cadmium metastannate in R32, uniaxial strain ∥ [1-100]: +2.25% / PET-MAD-S 1.6+D3(BJ) (machine-learned potential) / average volume per atom 12.9 A^3/atom
2H-CuGaO2 in P63/mmc, +2% biaxial strain in the (0001) plane / PET-MAD-S 1.6 (machine-learned potential) / average volume per atom 11.3 A^3/atom; vs lab value: unstrained CuGaO2 (R-3m): volume 11.32 Å³/atom (diffraction)
tin dioxide in P6222 / GGA-PBE / average volume per atom 23.3 A^3/atom; vs lab value: SnO2 (P42/mnm): volume 11.92 Å³/atom (diffraction)
MgTlGe in P63mc / PET-MAD-S 1.6 (machine-learned potential) / average volume per atom 26.5 A^3/atom
AlCu in P4/mmm / GGA-PBEsol / average volume per atom 13.0 A^3/atom; vs lab value: AlCu (C2/m): volume 14.03 Å³/atom (diffraction)
Ba4MgZr5O15 in Cmmm / GGA-PBE / average volume per atom 14.8 A^3/atom
gallium(II) sulfide in R-3m / PBEsol+D3 / average volume per atom 21.0 A^3/atom; vs lab value: GaS (P63/mmc): volume 21.57 Å³/atom (diffraction)
Cu2ZnSnS4 in I-4 / PET-OMat-S (machine-learned potential) / average volume per atom 20.3 A^3/atom; vs lab value: volume 20.02 Å³/atom (293 K, diffraction)
MnPtAs in F-43m, magnetic ordering: ferromagnetic / GGA-PBEsol / average volume per atom 17.3 A^3/atom
K2ZnH2Br2 in P4/mmm / r2SCAN+D3(BJ) / average volume per atom 23.0 A^3/atom
HfTi3C2N2 in Pmm2 / PET-OMAD-S (machine-learned potential) / average volume per atom 10.2 A^3/atom
SbPbAsO6 in P312 / GGA-PBE / average volume per atom 14.2 A^3/atom
silicon in Pm-3m, -1% biaxial strain parallel to (111) / r2SCAN+D3(BJ) / average volume per atom 15.6 A^3/atom; vs lab value: unstrained Si (Fd-3m): volume 20.02 Å³/atom (diffraction)
In2AlSb3 in P3m1 / LDA / average volume per atom 31.5 A^3/atom
ordered GaP0.2As0.8 in R3m, +1% biaxial strain parallel to (0001) / GGA-PBEsol / average volume per atom 22.5 A^3/atom
ordered In0.125Al0.875N in Pm / PET-OMAD-S+D3(BJ) (machine-learned potential) / average volume per atom 10.8 A^3/atom
strontium gallium tantalate in C2/m / GGA-PBE / average volume per atom 12.7 A^3/atom; vs lab value: Sr2GaTaO6 (I4/m): volume 12.27 Å³/atom (298 K, diffraction)
HfSn2S5Se in P3m1 / r2SCAN+D3(BJ) / average volume per atom 23.3 A^3/atom
CuScF4 in R-3m / SevenNet-0 (machine-learned potential) / average volume per atom 12.5 A^3/atom
LaAgO3 in Pm-3m / r²SCAN / average volume per atom 13.4 A^3/atom
V6PN2 in P-31m / GGA-PBEsol / average volume per atom 11.6 A^3/atom
magnesium fluoride in P-3m1 / PBE+D3(BJ) / average volume per atom 12.2 A^3/atom; vs lab value: MgF2 (P42/mnm): volume 10.73 Å³/atom (diffraction)
La4O3Se3 in P2/m / MACE-MPA-0 (machine-learned potential) / average volume per atom 23.2 A^3/atom
zirconium tetrachloride in P2/c, uniaxial strain ∥ [100]: -2.4% / PET-MAD-S 1.6+D3(BJ) (machine-learned potential) / average volume per atom 27.2 A^3/atom; vs lab value: unstrained ZrCl4 (P2/c): volume 27.82 Å³/atom (diffraction)
Ge5SiP6 in Cm, uniaxial strain ∥ [100]: -1.2% / PBE+D3(BJ) / average volume per atom 19.4 A^3/atom
TaNi2 in I4/mmm, at 5 GPa / PET-MAD-S 1.6 (machine-learned potential) / average volume per atom 12.6 A^3/atom; vs lab value: TaNi2 (I4/mmm) at ambient pressure: volume 13.23 Å³/atom (diffraction)
GeBi2Te4 in R3m, -3% biaxial strain in the (0001) plane / optB88-vdW / average volume per atom 33.9 A^3/atom; vs lab value: unstrained GeBi2Te4 (R-3m): volume 29.61 Å³/atom (diffraction)
Li7TaO6 in R3, -1.5% uniaxial strain along [1-100] / PET-OMat-S (machine-learned potential) / average volume per atom 9.4 A^3/atom
wurtzite boron nitride, uniaxial strain ∥ [11-20]: +3% / GGA-PBEsol / average volume per atom 6.0 A^3/atom; vs lab value: unstrained BN (F-43m): volume 5.91 Å³/atom (diffraction)
NbMoCr2N2 in P4mm / PET-OMat-S (machine-learned potential) / average volume per atom 11.0 A^3/atom
Ta6CN2 in C2/m, -2.4% biaxial strain parallel to (001) / GGA-PBEsol / average volume per atom 13.0 A^3/atom
ordered W0.5Mo0.5N in P-3m1 / r²SCAN / average volume per atom 10.1 A^3/atom